DFT results

* LuTlPI (space group #160), biaxially strained by -2.4% in the (0001) plane: PBE+D3(BJ) atomic volume 29.0 Å^3/atom
* platinum ditelluride (space group #164), +2% (10-10) biaxial strain, out-of-plane dimension fixed: rev-vdW-DF2 lowest q = 0 optical phonon frequency ν_opt (minus sign if imaginary) 100.0 1/cm
* Co2PdPtCu4 (space group P4mm), +1.5% biaxial strain in the (001) plane: DFT-PBE lattice parameter along the a axis 2.723 Å, unit cell dimension c 13.81 Å, density ρ 10.92 g/cm^3, mean nearest-neighbour (NN) spacing 2.549 Å, minimum distance from Pt to its nearest neighbors 2.603 Å, maximum distance from Pt to its first-shell neighbors 2.723 Å
* K2MgCoF6 (space group P4/mmm): PBE+U lattice parameter along the a axis 4.052 Å, unit cell dimension c 8.271 Å
* Sn2PtSSe5, 2D sheet: DFT (LDA) (remark: doubtful) ionisation energy 5.88 eV
* RuSi2 (ruthenium silicide) (space group #225): MACE-MPA-0 (machine-learned potential) (remark: without LO-TO splitting) highest phonon wavenumber at q = 0 (without LO–TO splitting) 265 1/cm
* intermetallic NbRuCo2 (space group #123): LDA (VWN) average DOS within approximately ±0.2 eV of the Fermi level 1.095 states/eV per atom, average vF 3.194 10⁵ m/s
* MoAl5 (space group P6322): DFT-r2SCAN E_f -0.28 eV/atom
* In2Ga3AlN6 (space group P3m1): GFN1-xTB (tight binding) modulus of rigidity (Hill average) 41.32 GPa, Hill-averaged Young's modulus 107.5 GPa, elastic stiffness constant C11 146.0 GPa, elastic stiffness constant C12 61.01 GPa, elastic stiffness constant C13 55.11 GPa, elastic stiffness constant C33 176.5 GPa
* Sn5Si7 (tin silicide) (space group #156): MACE-MPA-0 (machine-learned potential) (remark: without LO-TO splitting) highest phonon wavenumber at q = 0 (without LO–TO splitting) 393 1/cm
* LaOI (space group P4/nmm): PBE+D3 atomic volume 26.3 Å^3/atom [lab value: volume = 26.12 Å³/atom (diffraction)]
* Sc2BiO4Cl (space group P4/mmm): DFT-PBEsol atomic volume 17.4 Å^3/atom
* Hf3TiN4 (hafnium titanium nitride) (space group #65): DFT-r2SCAN calculated band gap Eg 0.00 eV
* intermetallic CoNiAl3 (space group #160), biaxially strained by -2% in the (0001) plane: PET-OMat-S (machine-learned potential) E_strain 6.535 meV/atom, mean in-plane stress (negative in compression) -3.608 GPa
* Hf3VC4 (hafnium vanadium carbide) (space group #221): DFT-PBEsol bulk modulus 260 GPa
* La2Co2GaAs (lanthanum cobalt gallium arsenide) (space group #44): optB88-vdW E_f -0.59 eV/atom